Computed values

Within r2SCAN, HfTi2Ga4 (space group Immm) (at 8 GPa) is found to have a maximum distance from Hf to its first-shell neighbors of 3.100 Å and a ΔV/V<sub>0</sub> of -5.543 %.
Within PBEsol, Al5 Mn3 (space group Cmmm) (-1.5% biaxial strain in the (001) plane) is found to have a net magnetization of 0.00 μ_B/atom.
Within PBEsol, CdZn4Se2Te3 (space group C2/m) (at 1.5 GPa) is found to have a volume per atom of 21.5 A^3/atom.
Within SCAN, C6 Si3 Ti2 W1 (space group P3m1) is found to have an average DOS within approximately ±0.4 eV of the Fermi level of 0.209 states/eV per atom.
Ba1 N1 O2 Ta1 (space group P4/mmm) was studied in LDA, where its single-crystal elastic constant C44 equals 128.5 GPa, its Voigt-Reuss-Hill Poisson ratio ν<sub>VRH</sub> equals 0.233, its longitudinal acoustic velocity (polycrystalline average) equals 6.672 km/s, its shear sound speed (polycrystalline) equals 3.936 km/s and its θ<sub>D</sub>^el equals 547.5 K.
Ge1 Ni1 Ti1 (space group P-62m) was studied in N12, where its volume per atom equals 13.4 A^3/atom.
Co2 Ir1 Si5 Ti1 (space group P3m1) (-1% biaxial strain in the (0001) plane) was studied in r2SCAN, where its volume per atom equals 13.9 A^3/atom.
Within PBEsol, In2 N1 P1 (space group P3m1) is found to have a volume per atom of 20.1 A^3/atom.
Ge3 Sc5 (space group P6<sub>3</sub>/mcm) (-3% biaxial strain in the (0001) plane) was studied in HSE06, where its volume per atom equals 19.2 A^3/atom.
Mn1 Pd1 Pt1 Te6 (space group P312) was studied in HSE06 (remark: doubtful: it includes the strain energy of another functional's geometry), where its ΔH<sub>f</sub> equals -0.37 eV per atom.
Within PBEsol, Cd4 Cu1 Pd5 (space group P4/mmm) is found to have an average DOS within approximately ±0.2 eV of the Fermi level of 0.258 states/eV per atom.
ZrTiN2 (space group C2/m) (-1.5% uniaxial strain along [100]) was studied in r2SCAN, where its average DOS within approximately ±0.2 eV of the Fermi level equals 0.393 states/eV per atom, its strain energy per atom equals 2.931 meV per atom and its uniaxial normal stress (compression negative) equals -5.618 GPa.
Ge1 Sn4 Te5 (space group R-3m) was studied in PBEsol, where its volume per atom equals 30.0 A^3/atom.
Sr2CoWO6 (space group Fm-3m) was studied in PBEsol, where its volume per atom equals 12.1 A^3/atom. In experiments on Sr2CoWO6 (P21/c), the volume is 12.39 Å³/atom (diffraction).
Ag8 Al2 P1 (space group C2/m) was studied in r2SCAN, where its volumetric mass density equals 8.092 g/cm^3, its mean nearest-neighbour distance equals 2.620 Å, its a-axis lattice constant equals 17.27 Å, its b equals 4.341 Å, its lattice parameter c equals 5.357 Å and its β (conventional cell) equals 104.3 degrees.
Tl2CdGeO4 (space group I-4) was studied in rMGGAC, where its harmonic average of the effective mass of holes over crystal directions equals 1.172 m_0.